WMoN2 (P3m1), neutral W vacancy (site 2 of 2), 32-atom cell
functional: DFT-PBEsol
density of electronic states g(E) within roughly 0.4 eV on either side of the Fermi level: 0.361 states/eV per atom

NbMoS₄ (C2/m), two-dimensional crystal, 2 layers
functional: r²SCAN+rVV10
WF: 6.2 eV

zinc-blende ZnS (F4̄3m), (1 1 0) slab, 3.8 Å film
functional: DFT (LDA)
ionisation energy: 6.1 eV
measured: ionisation energy = 7.5 eV ((110) face, photoemission)

InAlP₂ (Cm), (0 1 0) slab, 4.0 Å film
functional: DFT-PBEsol
ionisation energy: 5.8 eV

In2Te5 (I4/m)
functional: PET-MAD-S 1.6 (machine-learned potential)
Hill-averaged shear modulus GH: 12.34 GPa
VRH-averaged elastic modulus E: 29.58 GPa
C11: 32.79 GPa
C12: 0.97 GPa
C13: 9.56 GPa
C33: 47.13 GPa

dhcp Pd (P63/mmc), (0001) surface, 15.8 Å film
functional: DFT-PBE
surface energy per unit area: 1.3 J m-2
measured: Pd (fcc, Fm-3m): mean surface energy = 2.1 J/m²

TiW₂HfSi₄ (Pmm2)
functional: PBE+SOC
density of electronic states g(E) within roughly 0.4 eV on either side of the Fermi level: 0.512 states/eV per atom

Zn₃SO₂ (Cmc2₁), (1 1 0) slab, 10.2 Å film
functional: DFT-r2SCAN
conduction band minimum below the vacuum level: 4.4 eV

HgZnC₂O₆ (R3̄), Bi-on-Hg substitution, 1 in 4
functional: SevenNet-0 (machine-learned potential)
substitution energy: -2.2 eV

W2Ta2S3Te3Se2 (P3m1), Bi substituting for Ta (6-fold site), 12.5% Bi
functional: rVV10
lattice parameter along the a axis: 3.464 Å
c: 26.82 Å
average distance from the dopant site to its 6 nearest neighbors: 2.963 Å
change in average atomic volume: 1.636 %

PbSiAs₂ (R3m), two-dimensional crystal, 1 layer
functional: DFT (LDA)
remark: doubtful: it includes the strain energy of another functional's geometry
formation energy from the elements: 0.2 eV atom⁻¹

AgAlSSe (Cc), (0 1 0) slab, 4.2 Å film
functional: PBE0@PBE
conduction band minimum below the vacuum level: 2.9 eV

Cs2SiSe4 (P-1), Al substituting for Si, 1 in 4
functional: PBEsol+D3(BJ)
remark: doubtful: it includes the strain energy of another functional's geometry
substitution energy: 0.3 eV

C15 ZrV₂ (Fd3̄m), neutral vanadium-on-Zr antisite defect, 24-atom cell
functional: r²SCAN+rVV10
density of electronic states g(E) within roughly 0.4 eV on either side of the Fermi level: 1.802 states/eV per atom

InBP2 (R3m), Pb substituting for In, 1 in 7
functional: DFT (LDA)
remark: doubtful: it includes the strain energy of another functional's geometry
substitution energy: 1.6 eV

BaGeF₆ (R3̄m), (112̄0) slab, 7.5 Å film
functional: HSE06@PBE
calculated energy band gap: 8.1 eV

Cs₅AgSe₂S (Cm)
functional: PBEsol+D3
me*: 0.30 m₀

HfTiGe₂ (Amm2), Zr-on-Hf substitution, 25% Zr
functional: DFT-PBEsol
density of electronic states g(E) within roughly 0.4 eV on either side of the Fermi level: 0.515 states/eV per atom

L12 Fe3Pt (Pm-3m)
functional: SevenNet-l3i5 (machine-learned potential)
atomic volume: 13 Å^3/atom
measured: volume = 12.97 Å³/atom (diffraction)

CdSnSb₂ (R3m), (112̄0) slab, 4.6 Å film
functional: DFT-PBE
remark: doubtful: it includes the strain energy of another functional's geometry
surface energy per unit area: 0.3 J m-2

CuSn₃O₄ (P4mm), Al-on-Sn substitution (site 1 of 3), 8.33% Al
functional: rev-vdW-DF2
density of electronic states g(E) within roughly 0.4 eV on either side of the Fermi level: 0.116 states/eV per atom

cubic BaSnO₃
functional: DFT-PBEsol
Hill-averaged shear modulus GH: 98.42 GPa
VRH-averaged elastic modulus E: 242.9 GPa
C11: 285.5 GPa
C12: 85.69 GPa
C44: 97.45 GPa
Poisson's ratio νH in the Hill approximation: 0.234
measured: shear modulus = 99.9 GPa (polycrystal, 95% dense, ultrasonic pulse-echo), Young's modulus = 244 GPa (cubic, ceramic, 298 K, about 95% dense), Poisson's ratio = 0.22 (cubic, ceramic)

In₂Ga₂Se₃Te, two-dimensional crystal
functional: HSE06+D3(BJ)
remark: doubtful
conduction band minimum below the vacuum level: 3.8 eV

BiSbTe₃ (R3m), two-dimensional crystal, 2 layers
functional: PBE+D3(BJ)
remark: doubtful
conduction band minimum below the vacuum level: 4.3 eV

HfSnS₂Se₂ (P2/m)
functional: SevenNet-0+D3(BJ) (machine-learned potential)
atomic volume: 23 Å^3/atom

WGe2 (I4/mmm), (100) surface, 8.3 Å film
functional: rVV10
density of electronic states g(E) within roughly 0.2 eV on either side of the Fermi level: 0.520 states/eV per atom

β-SiC, (1 1 0) slab, 4.6 Å film, hydrogen-capped
functional: optB88-vdW
ionisation energy: 5.5 eV

spinel CdGa₂O₄
functional: DFT-r2SCAN
atomic volume: 11 Å^3/atom

SnSiO₄ (P2), Cl-on-O substitution (site 2 of 6), 8.33% Cl
functional: DFT-PBEsol
lattice parameter along the a axis: 6.032 Å
lattice parameter b: 5.374 Å
c: 8.870 Å
average distance from the dopant site to its 2 nearest neighbors: 2.235 Å
change in average atomic volume: 11.78 %

ZrTi₂N₃ (Immm)
functional: DFT-PBEsol
formation energy from the elements: -1.9 eV atom⁻¹

Pb₅S₂Se₃ (C2/m)
functional: DFT-PBE
softest optical mode frequency at q = 0 (negative if unstable): 20.52 cm-1

MgSn3Se4 (Pm-3m)
functional: DFT-PBE
remark: doubtful: the cell and its end members may not have kept one structure
mixing energy relative to SnSe and MgSe in the Fm3̄m structure: 58.76 meV/atom